At the SevenNet-l3i5 (machine-learned potential) level, Fe3CoB4 in Pm (-3.6% uniaxial strain along [010]) shows an elastic strain energy of 5.790 meV per atom and an applied uniaxial stress (σ > 0 for tension) of -6.291 GPa.
According to PBEsol, RbO (rubidium oxide) in P-62m (fixed KO cell) has a static εr of 6.2.
At the LDA level, hexagonal close-packed Ti (uniaxial strain ε = +2.25% along [0001]) shows a lowest optical-branch frequency at the BZ center (negative for an imaginary mode) of 97.87 cm^-1.
According to PBEsol, ordered HgSe0.75Te0.25 in P3m1 (remark: without LO-TO splitting) has a maximum zone-center phonon frequency (no LO-TO splitting) of 172 cm^-1.
At the LDA level, TlMnF3 (thallium manganese fluoride) in Pm-3m (fixed KMnF3 cell) shows a maximum local spin moment of 4.883 μB. When unstrained TlMnF3 (cubic perovskite, Pm-3m) is measured, the ordered moment is 4.9 μB (for Mn, 4.2 K, neutron diffraction).
According to r2SCAN, AlB2-type ThAl2 (uniaxial strain ε = +1.2% along [0001]) has a strain averaged over the two transverse directions of -0.304 %.
According to LDA, intermetallic BaPd5 in P6/mmm has a cell volume per atom of 18.3 Å³ per atom.
According to Tersoff (force field), ordered Si0.5Ge0.5 in P3m1 (P = 1 GPa) has a lowest optical-branch frequency at the BZ center (negative for an imaginary mode) of 86.08 cm^-1.
At the MS2 level, ZrNb2N3 (zirconium niobium nitride) in P-3m1 shows a mean density of states in a window of roughly ±0.2 eV centred on EF of 0.418 states/eV per atom.
According to PBE, a 2D sheet of ordered GeS0.5Se1.5 has a vacuum work function of 5.67 eV.
According to PET-OMat-S (machine-learned potential), RuCoPd2Si8 (ruthenium cobalt palladium silicide) in P2/m (remark: doubtful: it relaxed to a cell whose proportions differ from the given one's by over 8%) has an enthalpy of formation of -0.31 eV per atom.
At the PBE level, ordered Sn0.5Si0.5O2 in Pmn21 shows a calculated bandgap energy of 1.75 eV.
According to LDA, La3Ni2B2N3 in I4/mmm ((001) biaxial strain, ε = +2.4%) has a cell volume per atom of 13.9 Å³ per atom. As measured, unstrained La3Ni2B2N3 (I4/mmm) has a volume of 14.30 Å³/atom (diffraction).
At the PET-OMat-S (machine-learned potential) level, GaAlAs2 in Cm shows a cell volume per atom of 23.7 Å³ per atom.
According to HSE06, CaH12O6I2 in P321 has a calculated smallest direct gap of 4.539 eV.
At the PET-OMAD-S (machine-learned potential) level, ordered Mg0.25Zn0.75O in P3m1 ((0001) biaxial strain, ε = -2.4%) shows a cell volume per atom of 11.5 Å³ per atom.